Calculated properties

When PbSe (Fm-3m) is measured, the zone-centre TO phonon is 5.4 meV (far-infrared reflection). Calculations on PbSe (P3m1) with rVV10 (remark: without LO-TO splitting) yield an ω_max(Γ) of 111 1/cm.
With r²SCAN, we obtain for CsRb3Sr2Ca2As4 (No. 42) (remark: without LO-TO splitting) an ω_max(Γ) of 206 1/cm.
When unstrained Cu2ZnSnSe4 (I-4) is measured, the highest zone-centre phonon is 236 cm⁻¹ (powder, Raman). Calculations on kesterite Cu2ZnSnSe4 (I-4) (+0.5% biaxial strain in the (100) plane) with GGA-PBEsol (remark: without LO-TO splitting) yield an ω_max(Γ) of 221 1/cm.
With PET-OMAD-S (machine-learned potential), we obtain for InAlSb2 (No. 160) (remark: without LO-TO splitting) an ω_max(Γ) of 310 1/cm.
Calculations on Mg2GeSe4 (Fd-3m) (at 1.5 GPa) with DFT-LDA (remark: without LO-TO splitting) yield an ω_max(Γ) of 337 1/cm.
Measurements on NbAs (I41md) find a highest zone-centre phonon of 275 cm⁻¹ (body-centred tetragonal, non-centrosymmetric (C4v), single crystal, 300 K, Raman spectroscopy). Calculations on NbAs (I41md) with rev-vdW-DF2 (remark: without LO-TO splitting) yield an ω_max(Γ) of 263 1/cm.
With r²SCAN, we obtain for Hf2TiPt9 (No. 164) ((0001)-plane biaxial strain: -1.5%) (remark: without LO-TO splitting) an ω_max(Γ) of 200 1/cm.
Calculations on CuHg2AlS4 (I-4) with rev-vdW-DF2 (remark: without LO-TO splitting) yield an ω_max(Γ) of 420 1/cm.
With r²SCAN, we obtain for Sc2CuAgSe4 (No. 8) (remark: without LO-TO splitting) an ω_max(Γ) of 276 1/cm.
With HSE, we obtain for ZrCuInAl (No. 47) (remark: without LO-TO splitting) an ω_max(Γ) of 324 1/cm.
Calculations on BaMgSe2O6 (R-3) with r²SCAN (remark: without LO-TO splitting) yield an ω_max(Γ) of 815 1/cm.
Calculations on In5Ga2N7 (No. 160) with GGA-PBEsol (remark: without LO-TO splitting) yield an ω_max(Γ) of 664 1/cm.
With AM05, we obtain for MgScSi2 (P4/mmm) (on the lattice of MgScGe2) (remark: without LO-TO splitting) an ω_max(Γ) of 290 1/cm.
Calculations on Cd6Te5Se (Cm) (+2.25% biaxial strain in the (010) plane, other dimensions held) with GGA-PBEsol (remark: without LO-TO splitting) yield an ω_max(Γ) of 160 1/cm.
With GGA-PBEsol, we obtain for RhPt2Zn4 (I4/mmm) (remark: without LO-TO splitting) an ω_max(Γ) of 256 1/cm.
With MACE-MPA-0 (machine-learned potential), we obtain for SnZn4Se5 (No. 44) (remark: without LO-TO splitting) an ω_max(Γ) of 208 1/cm.